Calculated properties

Al3Cr (space group I4/mmm), under uniaxial strain of +2% in the [001] direction / PBEsol (remark: not the ground state) / magnetization M: 0.51 Bohr magnetons per atom
Ti2MnPt2CoAl2 (space group P-4m2) / LDA / magnetization M: 0.03 Bohr magnetons per atom
Mg5MnS6 (space group C2/m) / optB88-vdW+SOC / magnetization M: 0.42 Bohr magnetons per atom
trimanganese silicide (Mn3Si) (space group Pm-3n) / r2SCAN / magnetization M: 1.25 Bohr magnetons per atom
CoMn2S2O4 (space group Cm) / PBEsol+SOC / magnetization M: 0.58 Bohr magnetons per atom
VHf3S4Se4 (space group P-3m1) / rev-vdW-DF2 / magnetization M: 0.09 Bohr magnetons per atom
MnKAs (space group P4/nmm), lattice parameters set to BaMnAs values / rev-vdW-DF2 / magnetization M: 0.64 Bohr magnetons per atom
USSe (space group Pnma), uniaxially strained by +1.5% along [100], zero transverse strain / PBEsol+SOC / magnetization M: 0.52 Bohr magnetons per atom [experiment: unstrained USSe (Pnma): saturation moment per atom = 0.5 μB (magnetisation)]
C6H15Cl3CuN2O (space group Pna2_1) / r2SCAN+D3(BJ) / magnetization M: 0.04 Bohr magnetons per atom
MnC18N5H16O4 (space group P-1), under uniaxial strain of +1.5% in the [001] direction / r2SCAN+rVV10 / magnetization M: 0.09 Bohr magnetons per atom
Fe3Ni2 (space group P-3m1) / PBEsol / magnetization M: 1.92 Bohr magnetons per atom [experiment: Fe0.6Ni0.4 (alloy, Fm-3m): saturation moment per atom = 1.82 μB]
FeCo2Rh (space group Pmm2) / BLYP (remark: not the ground state) / magnetization M: 1.46 Bohr magnetons per atom